Simulation summary

B2 PdAl [Pm-3m] | r2SCAN+D3 | lattice constant a: 3.035 Å [measured: a = 3.049 Å (CsCl type, phase stable above 1128 K)]
chalcopyrite CdSnAs2 | PBEsol | lattice constant a: 6.109 Å | lattice constant c: 11.988 Å [measured: a = 6.093 Å]
SrMgF4 [P21] | r2SCAN+D4 | lattice constant a: 7.448 Å | lattice constant b: 16.865 Å | lattice constant c: 7.786 Å | cell angle β: 105.01 degrees
matlockite-type BaClF [P4/nmm] | PBE | lattice constant a: 4.432 Å | lattice constant c: 7.325 Å [measured: a = 4.394 Å (PbFCl type)]
apatite Ca5(PO4)3F | BLYP | lattice constant a: 9.616 Å | lattice constant c: 6.932 Å [measured: a = 9.368, c = 6.884 Å (hexagonal)]
orthorhombic Fe1 K1 O2 [Pbca] | PBE+D3 | lattice constant a: 5.554 Å | lattice constant b: 11.166 Å | lattice constant c: 15.916 Å [measured: a = 5.577, b = 11.227, c = 15.89 Å (diffraction, on the paper's own axes)]
orthorhombic Na2 O7 W2 [Cmce] | PBEsol | lattice constant a: 7.224 Å | lattice constant b: 11.919 Å | lattice constant c: 14.794 Å [measured: a = 7.216, b = 11.899, c = 14.716 Å (diffraction, on the paper's own axes)]
wurtzite AlN | r2SCAN | lattice constant a: 3.107 Å | lattice constant c: 4.978 Å [measured: a = 3.112, c = 4.98 Å]
ω-WB2 | r2SCAN | lattice constant a: 3.010 Å | lattice constant c: 13.971 Å [measured: a = 2.984, c = 13.886 Å (polycrystal, powder XRD)]
orthorhombic B1 Fe1 O4 Pb1 [Pnma] | AM05 | lattice constant a: 6.877 Å | lattice constant b: 5.929 Å | lattice constant c: 8.570 Å [measured: a = 7.009, b = 5.941, c = 8.334 Å (293 K, diffraction, on the paper's own axes)]
Ni2SiO4 spinel | LDA | lattice constant a: 7.923 Å [measured: a = 8.043 Å (γ (spinel), 296 K, X-ray diffraction)]
β-NaFeO2 | PBE+D3 | lattice constant a: 5.668 Å | lattice constant b: 7.029 Å | lattice constant c: 5.404 Å [measured: a = 5.672, b = 7.136, c = 5.377 Å (diffraction, on the paper's own axes)]
trigonal Na2 O3 S1 [P-3] | PBEsol | lattice constant a: 5.470 Å [measured: a = 5.44, c = 6.13 Å (G3_2)]
B20 PtAl [P213] | r2SCAN-L | lattice constant a: 4.900 Å [measured: a = 4.863 Å (FeSi type, powder XRD with LaB6 standard)]
O'3-NaNiO2 | revTPSS | lattice constant a: 5.353 Å | lattice constant b: 2.843 Å | lattice constant c: 5.572 Å | cell angle β: 110.58 degrees [measured: a = 5.321, b = 2.844, c = 5.582 Å (powder diffraction, on the paper's own axes)]
trigonal Ni31 Si12 [P321] | r2SCAN | lattice constant a: 6.596 Å | lattice constant c: 12.156 Å [measured: a = 6.671, c = 12.288 Å (hexagonal, X-ray diffraction)]
orthorhombic C1 Cs1 N1 S1 [Pnma] | LAK | lattice constant a: 8.001 Å | lattice constant b: 6.255 Å | lattice constant c: 8.357 Å [measured: a = 7.978, b = 6.332, c = 8.332 Å (diffraction, on the paper's own axes)]
trigonal CsNO3 | r2SCANh | lattice constant a: 10.867 Å | lattice constant c: 7.698 Å [measured: a = 10.95, c = 7.716 Å (II (trigonal), 298 K)]
rocksalt LiH | BEEF-vdW | lattice constant a: 4.021 Å [measured: a = 4.085 Å (rock salt, X-ray diffraction)]
orthorhombic Mg1 Se4 Sn1 Sr1 [Fdd2] | revPBE+D3 | lattice constant a: 21.475 Å | lattice constant b: 21.669 Å | lattice constant c: 13.324 Å [measured: a = 21.76, b = 21.858, c = 13.406 Å (293 K, diffraction, on the paper's own axes)]
Tl2SnS3 [C2/m] | r2SCAN+D3 | lattice constant a: 23.069 Å | lattice constant b: 3.855 Å | lattice constant c: 7.387 Å | cell angle β: 93.07 degrees
α-Sn [Fd-3m] | LDA | lattice constant a: 6.473 Å [measured: a = 6.46 Å (gray tin, diamond, 298 K)]
Pb4Ga4GeS12 [P-421c] | HSEsol | lattice constant a: 12.650 Å | lattice constant c: 6.088 Å [measured: a = 12.673, c = 6.128 Å]
wurtzite-stannite Cu2MgSiS4 | r2SCAN | lattice constant a: 7.543 Å | lattice constant b: 6.406 Å | lattice constant c: 6.170 Å [measured: a = 7.563, b = 6.448, c = 6.179 Å (single crystal, single-crystal X-ray diffraction, on the paper's own axes)]
chalcopyrite CuAlTe2 | PBE0 | lattice constant a: 6.071 Å | lattice constant c: 11.992 Å [measured: a = 5.96 Å (chalcopyrite, 300 K)]
tetragonal O4 P1 Tb1 [I41/amd] | PBE | lattice constant a: 7.005 Å | lattice constant c: 6.081 Å [measured: a = 6.941, c = 6.07 Å (diffraction)]
vacancy-ordered double perovskite Cs2SnI6 | r2SCAN | lattice constant a: 11.845 Å [measured: a = 11.653 Å (powder, diffraction)]
cubic H1 Pd1 [Fm-3m] | AM05 | lattice constant a: 4.065 Å [measured: a = 4.085 Å (fcc)]
rocksalt YbSe [Fm-3m] | PBE | lattice constant a: 5.850 Å [measured: a = 5.66 Å (diffraction)]
scheelite SrWO4 [I41/a] | HSEsol | lattice constant a: 5.387 Å | lattice constant c: 11.773 Å [measured: a = 5.41, c = 11.92 Å (H0_4 type)]
cubic Ni2 O1 Ti4 [Fd-3m] | r2SCAN | lattice constant a: 11.283 Å [measured: a = 11.3 Å (E9_3)]
orthorhombic Ni1 Si3 Y1 [Cmmm] | B3LYP | lattice constant a: 3.965 Å | lattice constant b: 21.032 Å | lattice constant c: 4.009 Å [measured: a = 3.93, b = 21.021, c = 3.96 Å (single crystal, single-crystal X-ray diffraction, on the paper's own axes)]